r2SCAN gives ScMnFeAl (F-43m) a maximum magnetic moment on an individual atom of 3.73 Bohr magnetons, a magnetization of 0.59 T, a Fermi-level spin polarization magnitude of 83 % and an energy by which FM order is favored over the best competing order of 6 meV per magnetic atom.

r2SCAN predicts that hexagonal RaMnO$_3$ (P6$_3$/mmc) has a maximum magnetic moment on an individual atom of 2.40 Bohr magnetons, a magnetization of 0.00 T and an energy by which FM order is favored over the best competing order of -155 meV per magnetic atom.

r2SCAN+U predicts that BaNi4O8 (P-3m1) has a maximum magnetic moment on an individual atom of 1.63 Bohr magnetons, a magnetization of 0.00 T and an energy by which FM order is favored over the best competing order of -4 meV per magnetic atom.

r2SCAN predicts that tetragonal VMo$_3$N (P4/nmm) has a maximum magnetic moment on an individual atom of 0.99 Bohr magnetons, a magnetization of 0.00 T, a Fermi-level spin polarization magnitude of 0.00 % and an energy by which FM order is favored over the best competing order of -77 meV per magnetic atom.

r2SCAN predicts that Ni7Be (Fm-3m) has a maximum magnetic moment on an individual atom of 0.78 Bohr magnetons, a magnetization of 0.60 T, a Fermi-level spin polarization magnitude of 63 % and an energy by which FM order is favored over the best competing order of 66 meV per magnetic atom.

r2SCAN gives tetragonal FeCoPd$_2$ (P4/mmm) a maximum magnetic moment on an individual atom of 3.25 Bohr magnetons, a magnetization of 1.27 T, a Fermi-level spin polarization magnitude of 63 % and an energy by which FM order is favored over the best competing order of 36 meV per magnetic atom.

r2SCAN+U predicts that alpha-VO(SO$_4$) (P4/n) (remark: the magnetic order is undecided) has a maximum magnetic moment on an individual atom of 0.73 Bohr magnetons, a magnetization of 0.15 T and an energy by which FM order is favored over the best competing order of 0.2 meV per magnetic atom.

r2SCAN+U predicts that W2O5 (Pba2) has a maximum magnetic moment on an individual atom of 0.34 Bohr magnetons, a magnetization of 0.00 T and an energy by which FM order is favored over the best competing order of -22 meV per magnetic atom.

r2SCAN gives tetragonal ZnCoSe$_2$ (P$\bar{4}$m2) a maximum magnetic moment on an individual atom of 2.30 Bohr magnetons, a magnetization of 0.00 T and an energy by which FM order is favored over the best competing order of -126 meV per magnetic atom.

r2SCAN+rVV10 predicts that monoclinic NiPS$_3$ (C2/m) has a maximum magnetic moment on an individual atom of 1.39 Bohr magnetons, a magnetization of 0.00 T and an energy by which FM order is favored over the best competing order of -54 meV per magnetic atom. Experiment gives it an ordered moment of 1.05 μB (monoclinic layered honeycomb, for Ni, quoted from earlier experiment).

r2SCAN gives cubic Fe$_2$CoNi (F$\bar{4}$3m) a maximum magnetic moment on an individual atom of 2.95 Bohr magnetons, a magnetization of 2.14 T, a Fermi-level spin polarization magnitude of 81 % and an energy by which FM order is favored over the best competing order of 159 meV per magnetic atom.

r2SCAN predicts that monoclinic Cu(BF$_4$)F (P2$_1$/c) has a maximum magnetic moment on an individual atom of 0.75 Bohr magnetons, a magnetization of 0.00 T and an energy by which FM order is favored over the best competing order of -22 meV per magnetic atom.